Relaxed structures from a DFT study of Li on Si's site in Si2CN4 (Aea2)

They can include metastable forms and reference structures, such as a clean host or a free molecule. Learned potentials proposed many of the starting structures, and made any amorphous part.

A periodic cell (C24LiN96Si47, charge -3), relaxed in r2SCAN:
168
Lattice="0 -13.9259 0 0 0 -14.5487 10.9346 -6.963 -7.2743" pbc="T T T"
C 10.644 -7.069 -21.331
N 10.355 -19.858 -21.147
N 10.165 -16.701 -21.038
Si 7.667 -18.069 -19.399
Si 10.357 -16.663 -19.415
Si 8.779 -9.761 -19.428
C 8.179 -6.957 -19.157
N 8.431 -8.137 -19.145
N 7.877 -5.794 -19.075
C 10.907 -13.918 -18.943
N 10.635 -15.077 -18.763
N 7.551 -10.725 -18.666
N 10.274 -10.152 -18.656
N 8.87 -17.146 -18.602
Si 8.714 -16.766 -16.954
Si 7.711 -11.11 -16.998
Si 4.941 -9.817 -16.972
Si 10.429 -9.76 -16.994
Si 5.985 -4.162 -16.973
N 8.12 -12.74 -16.772
C 8.198 -13.946 -16.736
N 5.354 -8.186 -16.726
N 10.796 -8.13 -16.737
C 5.471 -6.987 -16.748
N 5.592 -5.786 -16.712
N 8.273 -15.147 -16.638
N 7.495 -17.744 -16.208
N 10.234 -17.099 -16.205
N 6.197 -10.773 -16.242
N 3.444 -10.19 -16.245
N 8.918 -10.134 -16.233
N 4.773 -3.191 -16.221
Si 4.92 -16.746 -14.55
Si 6.036 -11.1 -14.555
Si 8.766 -9.784 -14.555
Si 7.653 -18.073 -14.535
Si 10.391 -16.748 -14.539
Li 0.357 -11.276 -14.494
Si 3.24 -9.897 -14.543
Si 2.226 -4.225 -14.539
N 5.307 -15.12 -14.293
N 10.749 -15.108 -14.281
C 5.488 -13.927 -14.321
C 10.929 -13.918 -14.321
N 5.689 -12.739 -14.288
N 2.928 -8.215 -14.34
N 8.381 -8.159 -14.289
C 2.797 -7.024 -14.329
C 8.203 -6.967 -14.299
N 2.701 -5.813 -14.257
N 8.025 -5.776 -14.247
N 0.084 -1.301 -14.201
N 6.14 -17.711 -13.795
N 8.871 -17.104 -13.801
N 2.173 -10.886 -13.793
N 7.563 -10.76 -13.808
N 4.853 -10.106 -13.832
N 10.277 -10.131 -13.798
N 0.696 -3.919 -13.814
N 3.412 -3.182 -13.803
Si 2.172 -11.098 -12.176
Si 8.738 -16.745 -12.117
Si 7.699 -11.094 -12.123
Si 4.934 -9.788 -12.149
Si 10.437 -9.781 -12.114
Si 0.556 -4.176 -12.127
Si 5.991 -4.138 -12.118
Si 3.259 -2.779 -12.138
N 2.934 -15.083 -11.879
N 8.329 -15.114 -11.887
C 8.203 -13.917 -11.888
N 5.319 -8.155 -11.852
N 10.84 -8.168 -11.851
C 5.459 -6.959 -11.885
N 5.602 -5.76 -11.853
C 2.699 -13.895 -11.81
N 8.072 -12.717 -11.838
N 0.25 -5.782 -11.757
N 2.485 -12.722 -11.655
N 7.503 -17.702 -11.375
N 10.243 -17.093 -11.4
N 0.68 -10.662 -11.384
N 6.179 -10.735 -11.387
N 3.442 -10.153 -11.37
N 8.912 -10.117 -11.376
N 2.059 -3.755 -11.372
N 4.776 -3.164 -11.379
Si 7.672 -18.058 -9.688
Si 10.456 -16.875 -9.662
Si 4.933 -16.725 -9.707
Si 0.53 -11.057 -9.736
Si 6.029 -11.084 -9.71
Si 3.286 -9.777 -9.718
Si 8.786 -9.773 -9.684
Si 2.217 -4.124 -9.707
N 5.253 -15.085 -9.468
C 0.009 -13.893 -9.494
C 5.464 -13.9 -9.476
C 8.207 -6.964 -9.459
C 2.763 -6.944 -9.468
N 7.929 -5.794 -9.49
N 10.79 -15.197 -9.445
N 0.153 -12.698 -9.448
N 5.669 -12.713 -9.426
N 2.942 -8.135 -9.434
N 8.453 -8.145 -9.395
N 2.591 -5.75 -9.436
N 2.045 -10.708 -8.957
N 7.539 -10.725 -8.962
N 4.805 -10.13 -8.96
N 6.148 -17.675 -8.948
N 8.89 -17.136 -8.95
N 10.279 -10.191 -8.948
N 0.707 -3.76 -8.95
N 3.425 -3.158 -8.942
Si 8.727 -16.669 -7.275
N 7.952 -15.109 -7.318
Si 2.203 -11.069 -7.286
Si 7.709 -11.1 -7.285
Si 4.966 -9.76 -7.292
Si 10.481 -9.777 -7.262
Si 0.55 -4.134 -7.281
Si 6.006 -4.106 -7.268
Si 3.266 -2.797 -7.269
C 8.018 -13.918 -7.175
C 2.729 -13.901 -7.058
C 5.459 -6.931 -7.06
N 2.868 -15.1 -7.013
N 2.588 -12.705 -7.048
N 8.061 -12.716 -6.987
N 5.334 -8.131 -7.028
N 0.174 -5.761 -7.03
N 5.571 -5.731 -7.037
N 3.451 -10.123 -6.554
N 7.504 -17.697 -6.515
N 0.696 -10.723 -6.525
N 6.186 -10.72 -6.54
N 8.922 -10.136 -6.542
N 2.06 -3.781 -6.524
N 4.776 -3.142 -6.516
Si 6.041 -11.087 -4.868
Si 3.301 -9.801 -4.867
Si 4.928 -16.731 -4.833
Si 0.553 -11.085 -4.83
Si 2.213 -4.153 -4.848
N 0.172 -12.736 -4.665
N 5.274 -15.098 -4.554
C 0.038 -13.929 -4.638
C 5.479 -13.911 -4.618
N 5.682 -12.724 -4.627
N 2.942 -8.163 -4.604
C 2.775 -6.971 -4.633
N 2.616 -5.775 -4.613
N 2.111 -10.786 -4.167
N 6.139 -17.694 -4.09
N 4.821 -10.137 -4.117
N 0.696 -3.822 -4.1
N 3.413 -3.177 -4.091
Si 2.187 -11.155 -2.443
Si 0.537 -4.223 -2.417
Si 3.24 -2.843 -2.403
N 2.77 -12.772 -2.341
C 2.794 -13.966 -2.236
C 0.012 -7.046 -2.199
N 0.158 -5.839 -2.189
N 2.845 -15.171 -2.098
N 0.676 -10.945 -1.857
N 2.064 -3.874 -1.677

A periodic cell (C24LiN96Si47, charge -1), relaxed in r2SCAN with forces of up to 0.15 eV/Å left:
168
Lattice="0 -13.9259 0 0 0 -14.5487 10.9346 -6.963 -7.2743" pbc="T T T"
N 10.136 -16.743 -21.006
Si 7.699 -17.902 -19.396
Si 10.367 -16.537 -19.385
Si 8.74 -9.607 -19.429
C 8.216 -6.807 -19.187
N 8.145 -5.606 -19.204
C 10.854 -13.736 -19.086
N 8.288 -8.012 -19.111
N 10.733 -14.922 -18.896
N 7.562 -10.656 -18.685
N 10.251 -9.935 -18.658
N 6.154 -17.66 -18.639
N 8.862 -16.944 -18.571
Si 7.702 -11.053 -17.007
Si 4.894 -9.853 -16.976
Si 10.399 -9.675 -16.96
Si 6.032 -4.195 -16.985
Si 8.715 -16.671 -16.896
N 8.119 -12.677 -16.794
C 5.471 -7.029 -16.8
N 5.75 -5.854 -16.809
C 10.921 -20.798 -16.704
C 8.213 -13.874 -16.682
N 5.197 -8.203 -16.749
N 10.774 -8.069 -16.599
N 8.31 -15.065 -16.509
N 7.514 -17.707 -16.192
N 10.24 -17.05 -16.171
N 6.171 -10.763 -16.246
N 3.384 -10.272 -16.226
N 8.889 -10.078 -16.22
N 4.759 -3.318 -16.221
Si 4.93 -16.798 -14.57
Si 6.005 -11.126 -14.568
Si 7.669 -18.091 -14.522
Si 10.419 -16.778 -14.489
Si 3.238 -9.87 -14.527
Si 8.739 -9.805 -14.525
Si 2.168 -4.21 -14.502
N 5.29 -15.154 -14.392
C 5.452 -13.957 -14.384
N 2.933 -8.171 -14.4
N 5.617 -12.763 -14.33
Li 0.4 -11.091 -14.333
C 2.651 -7.01 -14.266
C 8.204 -6.994 -14.258
N 8.025 -5.802 -14.273
N 8.383 -8.186 -14.178
N 10.82 -15.17 -14.142
N 2.366 -5.837 -14.083
N 6.155 -17.722 -13.779
N 8.896 -17.142 -13.756
N 2.149 -10.836 -13.766
N 7.532 -10.817 -13.819
N 10.256 -10.213 -13.804
N 4.836 -10.113 -13.83
N 0.702 -3.56 -13.818
N 3.429 -3.237 -13.812
Si 0.49 -3.974 -12.153
Si 3.262 -2.759 -12.16
Si 8.759 -16.827 -12.069
Si 7.654 -11.193 -12.144
Si 2.167 -11.049 -12.137
Si 10.449 -9.95 -12.117
Si 4.945 -9.798 -12.142
Si 5.97 -4.149 -12.105
N 2.937 -15.042 -11.998
C 2.677 -13.865 -11.865
N 7.974 -12.838 -11.904
N 5.351 -8.17 -11.853
C 5.452 -6.97 -11.883
N 0.024 -5.574 -11.935
C 8.241 -14.012 -11.846
N 10.92 -8.358 -11.786
N 5.554 -5.766 -11.849
N 8.517 -15.182 -11.73
N 2.409 -12.705 -11.68
N 6.162 -10.777 -11.378
N 0.663 -10.586 -11.37
N 8.91 -10.263 -11.411
N 3.449 -10.141 -11.357
N 2.02 -3.686 -11.398
N 4.761 -3.149 -11.376
N 7.487 -17.742 -11.345
N 10.247 -17.32 -11.345
Si 8.78 -9.833 -9.761
Si 7.623 -18.113 -9.665
Si 4.907 -16.721 -9.696
Si 6.011 -11.085 -9.686
Si 0.518 -11.005 -9.72
Si 3.285 -9.752 -9.705
Si 2.174 -4.105 -9.743
Si 10.436 -17.063 -9.649
N 8.53 -8.169 -9.575
N 0.129 -12.641 -9.466
C 8.191 -7.01 -9.533
C 2.724 -6.931 -9.513
N 2.505 -5.745 -9.527
N 5.22 -15.08 -9.445
C 5.457 -13.898 -9.437
N 5.69 -12.716 -9.369
N 2.945 -8.114 -9.441
N 7.856 -5.854 -9.448
N 7.525 -10.683 -8.96
N 10.272 -10.296 -9.001
N 0.667 -3.74 -8.98
N 6.127 -17.671 -8.926
N 8.901 -17.22 -8.92
N 2.04 -10.685 -8.947
N 4.794 -10.116 -8.936
N 3.398 -3.179 -8.948
N 10.928 -19.502 -8.422
N 10.889 -7.883 -7.597
N 8.155 -14.958 -7.422
Si 10.471 -9.591 -7.423
Si 8.72 -16.59 -7.286
Si 2.214 -11.129 -7.3
Si 7.754 -10.976 -7.279
Si 4.943 -9.749 -7.261
Si 0.521 -4.189 -7.326
Si 3.218 -2.844 -7.269
C 8.189 -13.77 -7.209
Si 5.992 -4.077 -7.239
C 2.69 -13.964 -7.08
N 2.612 -12.762 -7.112
N 0.145 -5.824 -7.138
N 2.763 -15.166 -6.992
N 8.222 -12.575 -6.974
N 5.234 -8.1 -6.99
C 0.013 -7.018 -7.034
C 5.461 -6.912 -7.007
N 5.687 -5.726 -6.964
N 8.944 -9.886 -6.59
N 7.471 -17.531 -6.506
N 0.705 -10.822 -6.505
N 6.215 -10.669 -6.532
N 3.441 -10.196 -6.515
N 2.031 -3.869 -6.542
N 4.732 -3.154 -6.503
Si 6.063 -11.108 -4.875
Si 2.207 -4.299 -4.881
Si 4.882 -16.742 -4.819
Si 0.554 -11.273 -4.847
Si 3.256 -9.912 -4.827
N 0.217 -12.926 -4.688
N 5.805 -12.773 -4.676
N 2.66 -5.912 -4.691
C 5.457 -13.928 -4.623
C 2.737 -7.113 -4.635
C 0.092 -0.197 -4.628
N 5.114 -15.084 -4.527
N 2.818 -8.31 -4.523
N 2.069 -10.928 -4.077
N 4.783 -10.238 -4.101
N 0.675 -4.049 -4.111
N 3.388 -3.313 -4.093
Si 2.297 -11.397 -2.417
Si 0.513 -4.427 -2.423
Si 3.224 -3.037 -2.407
N 2.898 -12.96 -2.26
C 2.835 -14.165 -2.197
C 0.16 -7.32 -2.162
N 0.17 -6.103 -2.186
N 2.776 -15.361 -2.077
N 0.168 -8.539 -2.101
N 0.612 -11.433 -1.821
N 2.034 -4.046 -1.672
C 0.086 -13.732 -0.824

A periodic cell (C24LiN96Si47, charge +1), relaxed in r2SCAN with forces of up to 0.11 eV/Å left:
168
Lattice="0 -13.9259 0 0 0 -14.5487 10.9346 -6.963 -7.2743" pbc="T T T"
N 10.878 -8.1 -21.407
C 10.576 -6.897 -21.228
N 10.355 -19.656 -21.06
Si 7.709 -18.11 -19.441
Si 8.735 -9.805 -19.352
Si 10.645 -16.875 -19.268
N 7.875 -5.833 -19.193
C 8.173 -7 -19.142
N 8.431 -8.172 -19.024
N 9.026 -17.217 -18.757
N 6.216 -17.669 -18.682
N 7.5 -10.77 -18.617
N 10.233 -10.268 -18.624
Si 8.793 -16.817 -17.043
Si 10.388 -9.899 -16.956
Si 6.018 -4.166 -17.018
N 8.445 -15.176 -16.891
Si 7.623 -11.175 -16.946
Si 4.895 -9.806 -16.937
C 8.192 -13.998 -16.819
C 5.45 -6.991 -16.75
N 5.635 -5.8 -16.807
N 7.939 -12.823 -16.709
N 10.746 -8.269 -16.713
N 5.263 -8.18 -16.635
N 7.545 -17.745 -16.28
N 10.265 -17.192 -16.219
N 6.11 -10.782 -16.186
N 8.874 -10.253 -16.201
N 3.351 -10.158 -16.202
N 4.801 -3.214 -16.246
Si 7.681 -18.096 -14.59
Si 4.951 -16.772 -14.574
Si 3.234 -9.681 -14.581
Si 2.179 -4.071 -14.566
Si 10.398 -16.775 -14.548
Si 5.948 -11.142 -14.512
Si 8.71 -9.815 -14.547
N 10.764 -15.144 -14.351
N 8.364 -8.177 -14.354
C 8.213 -6.983 -14.361
N 5.37 -15.161 -14.31
C 5.506 -13.964 -14.298
C 10.924 -13.952 -14.315
N 3 -8.064 -14.297
C 2.764 -6.88 -14.332
N 8.065 -5.787 -14.313
N 2.553 -5.703 -14.302
N 5.658 -12.772 -14.217
N 6.152 -17.77 -13.834
N 8.864 -17.101 -13.832
N 7.454 -10.716 -13.767
N 4.643 -10.247 -13.753
N 10.227 -10.165 -13.793
N 0.667 -3.768 -13.805
N 3.43 -3.159 -13.809
N 0.608 -9.857 -13.635
N 1.783 -10.317 -13.54
N 2.708 -12.767 -12.337
Si 8.7 -16.706 -12.167
Si 5.999 -4.188 -12.155
C 2.809 -13.956 -12.1
Si 7.661 -11.089 -12.1
Si 4.897 -9.829 -12.089
Si 10.392 -9.744 -12.129
Si 0.542 -4.188 -12.149
Si 3.272 -2.846 -12.131
Si 2.233 -11.212 -12.002
N 0.246 -5.871 -11.957
C 10.848 -20.83 -11.881
N 8.185 -15.113 -11.932
C 8.13 -13.908 -11.912
N 5.221 -8.186 -11.907
N 10.728 -8.105 -11.909
C 0.13 -7.064 -11.872
C 5.437 -7 -11.897
N 2.94 -15.121 -11.845
N 8.06 -12.706 -11.829
N 5.654 -5.814 -11.825
N 0.01 -8.268 -11.732
N 7.518 -17.743 -11.418
N 10.217 -16.965 -11.415
N 8.879 -10.109 -11.36
N 2.048 -3.809 -11.378
N 4.789 -3.211 -11.386
N 6.142 -10.752 -11.338
N 3.421 -10.228 -11.275
N 0.758 -10.984 -11.202
Si 7.696 -18.098 -9.765
Si 4.943 -16.768 -9.714
Si 10.436 -16.642 -9.718
Si 6.006 -11.122 -9.664
Si 8.729 -9.754 -9.686
Si 2.21 -4.192 -9.703
Si 3.254 -9.839 -9.601
Si 0.568 -11.269 -9.536
N 8.259 -8.121 -9.459
C 8.259 -6.925 -9.457
N 2.615 -5.819 -9.474
N 5.366 -15.16 -9.403
N 10.674 -14.995 -9.426
C 5.503 -13.957 -9.445
C 10.879 -13.808 -9.436
N 5.661 -12.762 -9.415
N 2.852 -8.218 -9.371
C 2.732 -7.018 -9.447
N 8.31 -5.705 -9.375
C 0.018 -0.128 -9.337
N 0.23 -12.874 -9.176
N 6.191 -17.739 -8.962
N 8.83 -16.994 -9.011
N 3.434 -3.219 -8.961
N 7.522 -10.734 -8.923
N 4.789 -10.172 -8.896
N 10.242 -10.016 -8.92
N 0.695 -3.869 -8.936
N 2.082 -10.846 -8.845
Li 10.343 -19.094 -8.355
Si 8.237 -16.562 -7.528
Si 5.948 -4.227 -7.303
Si 3.252 -2.853 -7.283
Si 2.21 -11.155 -7.161
Si 7.686 -11.046 -7.244
Si 4.937 -9.834 -7.221
Si 10.417 -9.646 -7.22
Si 0.522 -4.182 -7.248
N 5.612 -5.835 -7.071
N 2.89 -15.154 -7.03
C 2.739 -13.96 -6.962
C 8.294 -13.873 -6.979
N 8.119 -12.701 -7.007
C 5.482 -7.033 -7.027
N 0.146 -5.797 -6.953
N 8.472 -15.088 -6.876
N 5.358 -8.222 -6.935
N 2.595 -12.769 -6.838
N 7.492 -17.717 -6.574
N 4.777 -3.227 -6.551
N 0.67 -10.765 -6.492
N 6.159 -10.804 -6.491
N 3.426 -10.149 -6.475
N 8.883 -10.095 -6.493
N 2.042 -3.814 -6.517
Si 4.949 -16.762 -4.878
Si 0.487 -11.062 -4.798
Si 5.985 -11.125 -4.805
Si 3.248 -9.793 -4.802
Si 2.188 -4.147 -4.83
N 5.3 -15.127 -4.691
C 5.453 -13.934 -4.63
C 2.694 -6.972 -4.568
N 0.01 -12.667 -4.513
N 5.616 -12.745 -4.526
N 2.884 -8.163 -4.534
N 2.499 -5.782 -4.543
N 2.043 -10.786 -4.103
N 4.77 -10.148 -4.065
N 0.686 -3.717 -4.085
N 3.449 -3.208 -4.113
Si 2.064 -11.107 -2.388
Si 0.514 -4.04 -2.402
Si 3.299 -2.79 -2.446
N 3.024 -15.076 -2.227
C 2.739 -13.903 -2.178
N 2.47 -12.734 -2.075
N 0.124 -5.654 -2.1
N 0.565 -10.753 -1.788
N 2.044 -3.698 -1.681

A periodic cell (C24LiN96Si47, charge +3), relaxed in r2SCAN with forces of up to 0.11 eV/Å left:
168
Lattice="0 -13.9259 0 0 0 -14.5487 10.9346 -6.963 -7.2743" pbc="T T T"
N 10.801 -8.09 -21.382
N 10.464 -17.055 -21.018
Si 7.753 -18.042 -19.413
Si 8.695 -9.739 -19.378
Si 10.481 -16.736 -19.239
C 8.292 -6.919 -19.166
N 8.22 -5.713 -19.199
N 8.361 -8.117 -19.061
N 6.213 -17.743 -18.678
N 8.917 -17.028 -18.637
N 7.424 -10.668 -18.62
N 10.189 -10.194 -18.628
Si 7.677 -11.12 -16.972
Si 10.397 -9.827 -16.961
N 5.526 -8.171 -16.955
Si 6.044 -4.153 -17
Si 8.75 -16.732 -16.939
Si 5.053 -9.74 -16.918
C 5.592 -6.968 -16.855
N 8.039 -12.748 -16.806
C 8.211 -13.937 -16.741
N 10.78 -8.208 -16.701
C 10.918 -7.016 -16.659
N 5.67 -5.782 -16.728
N 8.382 -15.124 -16.62
N 3.493 -10.152 -16.25
N 7.542 -17.741 -16.234
N 10.264 -17.106 -16.193
N 6.176 -10.78 -16.174
N 8.884 -10.172 -16.201
N 4.813 -3.227 -16.223
Si 7.671 -18.125 -14.565
Si 3.263 -9.754 -14.617
Si 4.95 -16.827 -14.536
Si 10.41 -16.722 -14.526
Si 5.976 -11.205 -14.518
Si 8.698 -9.806 -14.537
Si 2.159 -4.12 -14.537
N 0.646 -10.187 -14.421
N 3.101 -8.104 -14.43
C 2.789 -6.935 -14.396
C 5.538 -14.037 -14.294
N 5.683 -12.84 -14.3
N 8.258 -8.19 -14.276
C 8.224 -6.984 -14.299
N 2.505 -5.77 -14.329
N 8.197 -5.774 -14.256
N 5.423 -15.234 -14.223
N 10.803 -15.117 -14.19
N 8.826 -17.026 -13.84
N 7.494 -10.808 -13.764
N 1.79 -10.412 -13.787
N 4.671 -10.311 -13.783
N 10.227 -10.127 -13.79
N 6.14 -3.926 -13.811
N 0.643 -3.784 -13.799
N 3.42 -3.205 -13.8
N 2.509 -12.74 -12.369
Si 8.689 -16.806 -12.189
C 2.731 -13.916 -12.153
Si 2.108 -11.134 -12.134
Si 7.646 -11.123 -12.094
Si 4.875 -9.885 -12.117
Si 10.355 -9.724 -12.131
Si 5.967 -4.249 -12.13
Si 0.508 -4.132 -12.124
Si 3.261 -2.813 -12.13
N 2.985 -15.068 -11.912
N 5.25 -8.251 -11.919
N 10.609 -8.042 -11.936
C 5.472 -7.066 -11.881
C 0.116 -6.985 -11.854
N 0.198 -5.79 -11.872
C 10.869 -20.809 -11.792
N 8.051 -12.842 -11.798
N 0.062 -8.198 -11.789
N 5.709 -5.883 -11.786
C 8.343 -13.965 -11.568
N 7.484 -17.708 -11.396
N 10.213 -17.064 -11.405
N 6.121 -10.838 -11.362
N 3.361 -10.237 -11.364
N 2.018 -3.742 -11.367
N 4.769 -3.249 -11.384
N 8.675 -15.164 -11.324
N 0.655 -10.87 -11.29
N 8.866 -10.168 -11.344
Si 9.838 -16.008 -10.121
Si 7.695 -18.039 -9.713
Si 4.948 -16.787 -9.714
Si 5.968 -11.143 -9.666
Si 3.216 -9.823 -9.687
Si 8.685 -9.746 -9.671
Si 2.206 -4.162 -9.704
Si 0.518 -11.192 -9.604
Li 10.383 -19.24 -9.517
N 5.388 -15.168 -9.485
C 5.486 -13.966 -9.45
N 2.814 -8.2 -9.464
N 8.229 -8.101 -9.51
C 2.707 -6.997 -9.501
C 8.232 -6.903 -9.504
N 2.598 -5.795 -9.487
N 8.307 -5.681 -9.47
N 5.613 -12.768 -9.365
N 0.124 -12.785 -9.273
N 6.192 -17.744 -8.958
N 8.928 -16.961 -9.012
N 4.756 -10.148 -8.963
N 3.44 -3.201 -8.951
N 2.044 -10.823 -8.9
N 7.484 -10.733 -8.925
N 10.213 -9.996 -8.924
N 0.691 -3.821 -8.938
Si 8.863 -16.657 -7.31
Si 4.925 -9.739 -7.306
Si 0.534 -4.133 -7.259
Si 6.105 -4.134 -7.269
Si 3.311 -2.821 -7.281
Si 2.193 -11.139 -7.221
Si 7.649 -11.066 -7.238
Si 10.395 -9.653 -7.214
N 3.014 -15.098 -7.033
N 8.722 -15.019 -6.987
C 2.804 -13.915 -6.962
C 8.343 -13.864 -7.005
N 7.988 -12.718 -6.986
N 5.32 -8.122 -7.05
C 0.022 -6.954 -6.972
C 5.591 -6.947 -7.033
N 5.879 -5.777 -6.958
N 0.174 -5.759 -6.941
N 2.607 -12.727 -6.82
N 7.648 -17.612 -6.55
N 3.396 -10.063 -6.559
N 0.65 -10.785 -6.486
N 6.105 -10.72 -6.501
N 8.856 -10.1 -6.502
N 2.051 -3.734 -6.514
N 4.832 -3.222 -6.536
Si 4.975 -16.793 -4.861
Si 5.977 -11.173 -4.851
Si 3.22 -9.626 -4.937
Si 0.527 -11.077 -4.794
Si 2.177 -4.063 -4.835
N 5.356 -15.173 -4.585
C 5.535 -13.988 -4.635
N 5.721 -12.798 -4.619
N 3.158 -8.01 -4.59
C 2.778 -6.858 -4.592
N 2.416 -5.718 -4.522
N 0.159 -12.665 -4.274
N 2.036 -10.614 -4.139
N 0.687 -3.622 -4.078
N 3.46 -3.192 -4.092
N 4.576 -10.406 -3.97
Si 3.122 -11.209 -2.987
N 3.151 -12.805 -2.699
C 3.059 -13.978 -2.419
Si 0.512 -3.954 -2.402
Si 3.31 -2.849 -2.411
N 0.003 -8.018 -2.161
C 0.063 -6.787 -2.181
N 2.97 -15.133 -2.121
N 0.12 -5.602 -2.15
N 2.036 -3.727 -1.662
N 0.343 -12.987 -0.789
C 0.1 -0.079 -0.213

A periodic cell (C24LiN96Si47, charge +2, atomic moments summing to 0.7 μB), relaxed in r2SCAN with forces of up to 0.12 eV/Å left:
168
Lattice="0 -13.9259 0 0 0 -14.5487 10.9346 -6.963 -7.2743" pbc="T T T"
N 10.801 -8.122 -21.362
N 10.392 -17.087 -21.036
Si 7.725 -18.049 -19.42
Si 8.686 -9.745 -19.374
Si 10.458 -16.746 -19.327
C 8.253 -6.93 -19.159
N 8.155 -5.728 -19.189
N 8.339 -8.127 -19.055
N 10.923 -15.159 -19.02
N 8.898 -17.047 -18.656
N 7.415 -10.676 -18.621
N 10.18 -10.189 -18.626
Si 8.739 -16.734 -16.968
Si 7.66 -11.116 -16.97
Si 10.382 -9.818 -16.962
N 5.51 -8.165 -16.971
Si 6.023 -4.146 -17.003
Si 5.027 -9.735 -16.908
C 5.573 -6.963 -16.861
N 8.029 -12.742 -16.787
N 8.362 -15.123 -16.65
C 8.198 -13.933 -16.749
N 10.768 -8.2 -16.703
C 10.904 -7.006 -16.679
N 5.649 -5.776 -16.729
N 7.522 -17.73 -16.241
N 10.242 -17.102 -16.204
N 6.162 -10.773 -16.175
N 3.479 -10.153 -16.241
N 8.868 -10.171 -16.198
N 4.792 -3.221 -16.224
Si 7.653 -18.113 -14.574
Si 3.214 -9.765 -14.591
Si 4.929 -16.823 -14.533
Si 10.39 -16.72 -14.542
Si 5.961 -11.194 -14.518
N 0.622 -10.273 -14.542
Si 8.68 -9.798 -14.535
N 3.151 -8.087 -14.498
Si 2.144 -4.136 -14.53
C 2.806 -6.934 -14.418
C 5.521 -14.031 -14.295
C 10.927 -13.909 -14.255
N 5.678 -12.837 -14.307
N 8.239 -8.181 -14.277
C 8.208 -6.975 -14.305
N 2.502 -5.773 -14.311
N 8.183 -5.764 -14.268
N 5.402 -15.229 -14.22
N 10.784 -15.11 -14.216
N 8.809 -17.018 -13.843
N 7.485 -10.809 -13.761
N 1.819 -10.44 -13.793
N 4.668 -10.304 -13.785
N 10.208 -10.111 -13.782
N 6.125 -3.921 -13.813
N 0.624 -3.813 -13.796
N 3.4 -3.201 -13.797
N 2.48 -12.776 -12.268
Si 8.669 -16.808 -12.188
Si 2.079 -11.14 -12.197
C 2.708 -13.947 -12.079
Si 7.633 -11.125 -12.091
Si 4.858 -9.901 -12.12
Si 10.336 -9.71 -12.12
Si 5.954 -4.262 -12.133
Si 0.484 -4.16 -12.12
Si 3.237 -2.827 -12.121
N 5.239 -8.265 -11.899
N 10.589 -8.035 -11.903
C 5.463 -7.082 -11.88
C 10.842 -20.796 -11.771
N 2.972 -15.105 -11.846
N 8.046 -12.845 -11.807
C 0.066 -6.992 -11.821
N 5.707 -5.898 -11.801
N 0.158 -5.793 -11.83
C 8.321 -13.971 -11.566
N 7.472 -17.72 -11.398
N 10.197 -17.047 -11.412
N 6.11 -10.852 -11.36
N 3.353 -10.272 -11.373
N 1.999 -3.77 -11.367
N 4.75 -3.276 -11.383
N 8.634 -15.172 -11.313
N 0.64 -10.848 -11.318
N 8.847 -10.167 -11.339
Si 9.811 -16.018 -10.107
Si 7.675 -18.051 -9.712
Si 4.923 -16.803 -9.718
Si 5.954 -11.158 -9.667
Si 3.196 -9.846 -9.711
Si 8.668 -9.752 -9.662
Si 2.179 -4.182 -9.703
Si 0.497 -11.175 -9.645
N 5.356 -15.183 -9.494
C 5.471 -13.983 -9.457
N 2.815 -8.213 -9.489
N 8.218 -8.106 -9.494
C 2.687 -7.013 -9.5
C 8.228 -6.909 -9.492
N 2.561 -5.812 -9.453
N 8.291 -5.687 -9.456
Li 10.361 -19.044 -9.352
N 10.901 -14.979 -9.435
N 5.616 -12.787 -9.369
N 0.105 -12.773 -9.305
N 6.17 -17.753 -8.962
N 8.922 -17.001 -9.012
N 4.732 -10.169 -8.966
N 3.417 -3.223 -8.951
N 2.017 -10.823 -8.909
N 7.464 -10.738 -8.919
N 10.192 -10.012 -8.916
N 0.67 -3.818 -8.932
Si 8.867 -16.696 -7.288
Si 4.903 -9.753 -7.311
Si 0.505 -4.126 -7.254
Si 6.07 -4.133 -7.27
Si 3.279 -2.828 -7.285
Si 2.161 -11.136 -7.232
Si 7.629 -11.075 -7.231
Si 10.38 -9.679 -7.203
N 2.974 -15.1 -7.055
N 8.578 -15.047 -7.071
N 5.292 -8.131 -7.072
C 2.769 -13.917 -6.981
C 8.262 -13.881 -7.036
N 7.957 -12.717 -6.969
C 5.544 -6.952 -7.049
N 5.808 -5.777 -6.968
N 0.131 -5.75 -6.932
N 2.575 -12.729 -6.838
N 7.603 -17.633 -6.553
N 3.373 -10.072 -6.563
N 0.626 -10.776 -6.486
N 6.085 -10.72 -6.494
N 8.835 -10.106 -6.498
N 2.025 -3.744 -6.511
N 4.797 -3.216 -6.539
Si 4.945 -16.793 -4.863
Si 3.205 -9.636 -4.939
Si 5.96 -11.17 -4.843
Si 0.509 -11.07 -4.792
Si 2.151 -4.067 -4.832
N 5.312 -15.17 -4.594
C 5.506 -13.986 -4.636
N 5.704 -12.799 -4.612
N 3.14 -8.013 -4.613
C 2.756 -6.863 -4.602
N 2.389 -5.725 -4.524
N 0.127 -12.649 -4.285
N 6.184 -17.737 -4.13
N 2.018 -10.611 -4.136
N 0.665 -3.62 -4.073
N 3.434 -3.198 -4.09
N 4.559 -10.401 -3.968
Si 3.097 -11.202 -2.97
N 3.148 -12.807 -2.72
C 3.041 -13.975 -2.429
Si 0.497 -3.957 -2.396
Si 3.287 -2.847 -2.411
C 0.038 -6.789 -2.181
N 0.111 -5.605 -2.152
N 2.953 -15.13 -2.132
N 2.02 -3.724 -1.655
N 0.406 -13.173 -0.977
C 0.133 -0.184 -0.294
